With PET-OMAD-S (machine-learned potential), we obtain for calcium aluminum telluride (CaAl2Te4) (I422, #97) a modulus of rigidity (Hill average) of 15.68 GPa, an E_VRH of 39.79 GPa, a C11 of 36.24 GPa, a C12 of 24.78 GPa, a C13 of 15.63 GPa and a C33 of 81.25 GPa.

With PBEsol+DMFT, we obtain for the Co-Au-In compound CoAu3In4 (P-3m1, #164) a largest long-lived d-shell local moment in the paramagnetic state of 0.351 Bohr magnetons, a largest unscreened (instantaneous) d-shell local moment of 1.437 Bohr magnetons and an effective mass enhancement of 1.295.

With HLE17, we obtain for cesium thallium rhodium chloride (Cs2TlRhCl6) (Fm-3m, #225) an electron effective mass m* of 0.62 mₑ.

Calculations on the La-Al-In compound La3Al2In4 (C2/m, #12) with PBEsol yield a lowest zone-center optical phonon frequency (negative if imaginary) of 32.89 1/cm.

With MACE-MPA-0 (machine-learned potential), we obtain for BaCa2Cu2Si2 (R-3m) a ΔE_f of -0.3 eV/atom.

Calculations on C5H3ClN2O2 (P1, #1) (under an applied pressure of 2 GPa) with r2SCAN+D3(BJ) yield a V/N of 10 A^3/atom. In the lab, C5H3ClN2O2 (P1) at ambient pressure shows a volume of 11.50 Å³/atom (100 K, diffraction).

Calculations on chromium tin oxide (CrSn2O6) (P42/mnm, #136) with r2SCAN yield a V/N of 11 A^3/atom.

With r2SCAN, we obtain for lithium calcium silver chloride (LiCa2AgCl6) (R3, #146) (ε_biax = +2% in the (0001) plane) a computed band gap of 4.2 eV.

With PBEsol, we obtain for a nanosheet of titanium sulfide (TiS2) a DOS within ~0.2 eV of E_F of 0.231 states/eV per atom.

With r2SCAN, we obtain for barium iron oxide (Ba2Fe2O5) (P4/mmm, #123) (all spins aligned parallel) a maximum spin magnetic moment on a single atom of 3.639 Bohr magnetons. As measured, BaFeO2.5 (monoclinic vacancy-ordered perovskite, P21/c) has an ordered moment of 4.2 μB (for Fe, 300 K, neutron powder diffraction).

Calculations on rubidium manganese bromide (Rb2MnBr4) (Fmmm, #69) (ε_[001] = -2%, uniaxial) with BLYP yield a net magnetization of 0.0 μ_B/atom.

With HSE12s, we obtain for indium gallium antimonide (In2GaSb3) (C2/m, #12) (ordered, space group C2/m) a DOS within ~0.4 eV of E_F of 0.510 states/eV per atom.

With PET-OMAD-S (machine-learned potential), we obtain for the Mg-Sc-Ti compound Mg2Sc2Ti (I4/mmm, #139) (+2.25% [001]/[110] shear strain) (remark: doubtful: it relaxed to a cell whose proportions differ from the given one's by over 8%) an elastic strain energy of 1.498 meV per atom and a shear component of the stress tensor of 0.993 GPa.

Calculations on Hf2Co (I4/mcm) with PBEsol yield a lowest zone-center optical phonon frequency (negative if imaginary) of 72.07 1/cm.

Calculations on rhombohedral S (R-3, #148) with r2SCAN+rVV10 yield an optical transition energy (median) of 5.910 eV.

Calculations on CO2 (P42/mnm, #136) (under an applied pressure of 2 GPa) with HSE06+D3 yield a computed band gap of 8.4 eV.

With PET-MAD-S 1.6 (machine-learned potential), we obtain for the Sr-Zn-Ga compound Sr4Zn3Ga (Pmm2, #25) a lowest zone-center optical phonon frequency (negative if imaginary) of 44.49 1/cm.

Calculations on tin lead oxide (Sn3Pb5O8) (I4mm, #107) with DD-r2SCANH yield a computed band gap of 1.8 eV.

With r2SCAN, we obtain for strontium tin oxide (Sr2SnO4) (P42/ncm, #138) (ε_biax = +1.2% in the (001) plane) (remark: doubtful) a harmonic mean of the directional hole effective masses of 2.115 mₑ.

With PET-OMAD-S (machine-learned potential), we obtain for Ga2In2N3As (P3m1, #156) (ε_[0001] = +0.8%, uniaxial) an elastic strain energy of 0.576 meV per atom and a uniaxial stress σ (positive in tension) of 1.386 GPa.

With optB88-vdW, we obtain for the Ni-Cu-Sn compound Ni2CuSn4 (R-3m, #166) a DOS within ~0.2 eV of E_F of 0.384 states/eV per atom.

Calculations on the Ir-Al compound IrAl8 (I4/mmm, #139) with PET-OMat-S (machine-learned potential) yield a V/N of 16 A^3/atom.

With PBEsol, we obtain for magnesium gallium tin nitride (MgGa2SnN4) (Pmm2, #25) (ε = -3.6% along [010], all other strain components zero) an elastic strain energy of 15.09 meV per atom and a uniaxial stress σ (positive in tension) of -10.74 GPa.

With r2SCAN, we obtain for the W-Pt-Ti compound WPt6Ti5 (Cmmm, #65) a V/N of 15 A^3/atom.